Simulation summary

Ta₃In₂S₆ in R32 by PET-MAD-S 1.6 (machine-learned potential) => formation energy -1.09 eV/atom
SrCaPb2Te4 in Imma, Imma order with 46% unlike pairs by PET-OMat-S (machine-learned potential) => formation energy -1.04 eV/atom
TiS₂ in C2/m by RPA@PBEsol (remark: doubtful: it includes the strain energy of another functional's geometry) => formation energy -1.47 eV/atom [observed: TiS2 (P-3m1): formation enthalpy = -426.9 kJ/mol (powder, combustion calorimetry)]
Ti3SiO in Pm-3m by SevenNet-0 (machine-learned potential) => formation energy -1.46 eV/atom
HfTiPd₂Ge₄ in P4mm by DFT-HSE06 => formation energy -0.55 eV/atom
Sc₄RuPd₂Zn in R3̄m by DFT-r2SCAN => formation energy -0.75 eV/atom
Ti3CoBi in P21/m by PET-OMat-S (machine-learned potential) => formation energy -0.21 eV/atom
TiSe₂ in R3̄m by rev-vdW-DF2 => formation energy -1.14 eV/atom
Ta₅VAg₂ in P4̄m2 by MACE-MPA-0 (machine-learned potential) => formation energy 0.27 eV/atom
YSiO in R-3m by DFT-PBEsol => formation energy -2.27 eV/atom
Li₂SnGeSe₄ in I4̄2m by DFT-HSE06 => formation energy -0.75 eV/atom
AuHO in P-1 by rev-vdW-DF2 => formation energy 0.21 eV/atom
Sn₃Pb₃Se₅Te in P3m1 by MS0 (remark: doubtful: it includes the strain energy of another functional's geometry) => formation energy -0.40 eV/atom
Sr2Ir in Fm-3m by DFT-PBEsol => formation energy -0.02 eV/atom
Y₂NiCd in P2₁/m by DFT-PBEsol => formation energy -0.31 eV/atom
HfPt₂ in I4/mmm by DFT-r2SCAN => formation energy -1.11 eV/atom
LiVTe₂ in P3̄m1 by DFT-r2SCAN => formation energy -0.48 eV/atom
La₃TiSb₅ in P6₃/mcm by DFT-HSE06 (remark: doubtful: it includes the strain energy of another functional's geometry) => formation energy -1.17 eV/atom
La₅RuSe₄ in I4/m by DFT (LDA) (remark: doubtful: it includes the strain energy of another functional's geometry) => formation energy -1.58 eV/atom
Rh2NiCu2Al5 in Cm by vdW-DF (remark: doubtful: it includes the strain energy of another functional's geometry) => formation energy -0.52 eV/atom
Ru₅Pt₂Ni in R3̄m by MACE-MPA-0 (machine-learned potential) => formation energy 0.40 eV/atom
B₄NP₂As in Pmm2 by DFT-PBEsol => formation energy -0.18 eV/atom
CsSe₃Cl in R3m by MACE-MPA-0 (machine-learned potential) (remark: doubtful: it relaxed to a cell whose proportions differ from the given one's by over 8%) => formation energy -0.48 eV/atom
Na4Cu2I5Cl in C2/m by AM05 (remark: doubtful: it includes the strain energy of another functional's geometry) => formation energy -0.98 eV/atom
Rb₂AuNiF₆ in Fm3̄m by DFT-r2SCAN => formation energy -2.21 eV/atom
Ti₂Br₅Cl in Amm2 by DFT-r2SCAN (remark: doubtful: it includes the strain energy of another functional's geometry) => formation energy -1.63 eV/atom
CrRh in R3̄m by MACE-MPA-0 (machine-learned potential) (remark: not the ground state) => formation energy 0.04 eV/atom
PtCuO₄ in I4₁md by DFT-r2SCAN (remark: doubtful) => formation energy -0.50 eV/atom
TaMoCo₃Al₃ in Pmm2 by SevenNet-0 (machine-learned potential) => formation energy -0.31 eV/atom
Co₂AlSi in Fm3̄m, FM by rVV10 => formation energy -0.51 eV/atom
Lu2AsBi in P4/nmm by DFT-HSE06 => formation energy -0.88 eV/atom
Pb₄SSe₃ in R3̄m by DFT (LDA) (remark: doubtful: it includes the strain energy of another functional's geometry) => formation energy -0.53 eV/atom